Calculated properties

SnTe2 (space group P3m1) / r²SCAN / localized surface plasmon resonance quality factor −ε1/ε2 at 250 nm: 0.72 / reflectance R at λ = 250 nm: 48 % / light transmittance τv of a layer of thickness 10 nm under daylight illumination: 14 % / polarization-dependent reflectance difference (250 nm): 9 points
Bi2Te2S (space group C2/m) / r2SCAN+rVV10 / average volume per atom: 32.1 Å^3/atom; vs expt.: Bi2Te2S (R-3m): volume 32.29 Å³/atom (diffraction)
SnP2O7 (space group R-3) / HSE06 / theoretical Eg: 6.36 eV
Cs2Te (space group Pnma) / HSE06 / theoretical Eg: 2.65 eV; vs expt.: band gap 3.3 eV
In2Ge3O2 (space group P-42_1m), temperature: 300 / Boltzmann equation in PET-MAD, on a structure that the potential relaxed and DFT didn't / Tr(κL)/3 at 300 K (BTE, ML interatomic potential): 12.82 W/(m·K) / highest principal lattice thermal conductivity at 300 K from the Peierls–Boltzmann equation with a machine-learned force field: 13.66 W/(m·K) / lattice thermal conductivity along the least conductive direction at 300 K (BTE, machine-learned potential): 11.13 W/(m·K) / lattice thermal conductivity anisotropy ratio κ_max/κ_min at 300 K (BTE, machine-learned potential): 1.23 / directionally averaged lattice thermal conductivity κL of the isotopically pure crystal at 300 K from the phonon BTE with an ML potential: 13.06 W/(m·K) / mean relative phonon linewidth at 300 K (BTE, machine-learning potential): 1.4 %
In3AlSe6 (space group Pm) / r2SCAN+rVV10 / ΔHf: -0.75 eV per atom
TlSbSe2 (space group R3m) / r2SCAN+rVV10 / net magnetization: 0.00 Bohr magnetons per atom
Th2B3C2 (space group Cmmm) / GGA-PBEsol / net magnetization: 0.00 Bohr magnetons per atom